DFT results

## orthorhombic Ca3NP2Y [Immm, no. 71], -0.75% uniaxial deformation along [001]
r2SCAN results
hole effective mass (harmonic mean over directions): 0.305 mₑ
strain energy E_s: 0.580 meV/atom
uniaxial normal stress (compression negative): -1.047 GPa

## triclinic C4H10N4S2 [P-1, no. 2], at 4 GPa
HSE06+D3 results
remark: doubtful
hole effective mass (harmonic mean over directions): 2.271 mₑ

## monoclinic C8H20AuF6N4P [C2/m, no. 12], at 3 GPa
r2SCAN+D3(BJ) results
remark: doubtful
hole effective mass (harmonic mean over directions): 2.674 mₑ

## hexagonal SSeSnZn [P63mc, no. 186], +0.5% (0001) biaxial strain
r2SCAN+rVV10 results
hole effective mass (harmonic mean over directions): 0.582 mₑ
strain energy E_s: 0.339 meV/atom
half-trace of the in-plane stress tensor (compression negative): 0.484 GPa

## triclinic As7BiO12 [P1, no. 1]
TASK results
remark: doubtful
hole effective mass (harmonic mean over directions): 2.603 mₑ

## monoclinic C2N4O4S3 [C2/c, no. 15], at 4.5 GPa
SCAN+rVV10 results
hole effective mass (harmonic mean over directions): 2.144 mₑ

## I2Pb, nanosheet
LDA results
hole effective mass (harmonic mean over directions): 0.925 mₑ

## trigonal F6Mn2Pb [P-31m, no. 162], at the lattice parameters of PbCo2F6
WC results
remark: doubtful
hole effective mass (harmonic mean over directions): 2.821 mₑ

## rhombohedral AlInN5Y3 [R3m, no. 160], at the lattice parameters of Sc3InAlN5
r2SCAN results
hole effective mass (harmonic mean over directions): 0.674 mₑ

## MgPb3Se2Te2 [R3m]
r2SCAN results
hole effective mass (harmonic mean over directions): 0.182 mₑ

## 1T-S2Sn, sheared by +1.2% between the [1-100] and [11-20] axes
LDA results
hole effective mass (harmonic mean over directions): 1.105 mₑ

## orthorhombic Br3OP [Aem2, no. 39]
rev-vdW-DF2 results
hole effective mass (harmonic mean over directions): 1.883 mₑ

## Li3TaS3Te [R3m]
PBEsol results
hole effective mass (harmonic mean over directions): 1.709 mₑ
G_VRH: 5.96 GPa
polycrystalline Young's modulus (Hill): 15.16 GPa
elastic stiffness coefficient c11: 19.91 GPa
elastic stiffness coefficient c12: 5.77 GPa

## tetragonal BaCaO6Sn2 [P4/mmm, no. 123]
LDA results
remark: doubtful
hole effective mass (harmonic mean over directions): 1.803 mₑ

## C2H4N2NiSe4 [P21/c], on the lattice of C2H4N2NiS4
r2SCAN+rVV10 results
remark: doubtful
hole effective mass (harmonic mean over directions): 3.212 mₑ

## C5H5Cl3Ti [P21/m]
r2SCAN results
remark: doubtful
hole effective mass (harmonic mean over directions): 4.260 mₑ

## triclinic C5H4N2O3S2 [P-1, no. 2]
HSE06+D3 results
remark: doubtful
hole effective mass (harmonic mean over directions): 2.014 mₑ

## rhombohedral PbSSeSr [R3m, no. 160]
LDA+U results
hole effective mass (harmonic mean over directions): 0.340 mₑ

## Sr2MgH6 [P-3m1], -1% uniaxial strain along [11-20]
HSE06 results
remark: doubtful
hole effective mass (harmonic mean over directions): 0.787 mₑ

## monoclinic C10H6Tl2F4N4 [C2/m, no. 12], at 2 GPa
GLLB-SC results
remark: doubtful
hole effective mass (harmonic mean over directions): 2.654 mₑ

## tetragonal CSe2 [P42/mnm, no. 136], at 1 GPa
LDA results
remark: doubtful
hole effective mass (harmonic mean over directions): 0.633 mₑ

## Al4CO4 [Cmc21], +0.5% uniaxial strain along [001]
r2SCAN+D4 results
remark: doubtful
hole effective mass (harmonic mean over directions): 5.174 mₑ

## r-BN [R3m], at 3 GPa
HSE06 results
remark: doubtful
hole effective mass (harmonic mean over directions): 0.858 mₑ

## cinnabar-type HgSe, at 0.5 GPa
r2SCAN+D3(BJ) results
hole effective mass (harmonic mean over directions): 1.827 mₑ
lab value: HgSe (zinc blende, F-43m) at ambient pressure: hole mass = 0.78 m_e

## trigonal O6PbSrTe [P312, no. 149]
r2SCAN+D3(BJ) results
hole effective mass (harmonic mean over directions): 4.592 mₑ

## YTaIr2Sb2 [Pmn21]
r2SCAN results
hole effective mass (harmonic mean over directions): 0.477 mₑ

## orthorhombic Na2Se4SnZn [Fmm2, no. 42]
SOGGA results
remark: doubtful
hole effective mass (harmonic mean over directions): 0.639 mₑ

## hexagonal Se2W [P-6m2, no. 187], at 4 GPa
AK13 results
remark: doubtful
hole effective mass (harmonic mean over directions): 1.115 mₑ
lab value: Se2W (1H monolayer, P63/mmc): hole mass = 0.4 m_e (monolayer, doped, scanning SET compressibility)

## Cd4Mg3ZnS2Te6 [Cm]
r2SCAN results
hole effective mass (harmonic mean over directions): 0.353 mₑ

## trigonal AlGa7S8 [P3m1, no. 156]
PBEsol+D3(BJ) results
hole effective mass (harmonic mean over directions): 0.616 mₑ

## tetragonal AlHfO6Ta [P42nm, no. 102], at the lattice parameters of AlGeTaO6
TM results
hole effective mass (harmonic mean over directions): 1.841 mₑ

## trigonal AsO6SbSr [P-31m, no. 162]
r2SCAN results
remark: doubtful
hole effective mass (harmonic mean over directions): 4.365 mₑ